First-principles data

* Ba2CsBr5 (P21/c): HSEsol calculated band-gap energy 5.60 eV
* CoCl2 (cobalt chloride) (Pbcn): PBE calculated band-gap energy 0.35 eV [experimental value: CoCl2 (R-3m): optical gap 3.35 eV (single crystal, charge-transfer absorption edge)]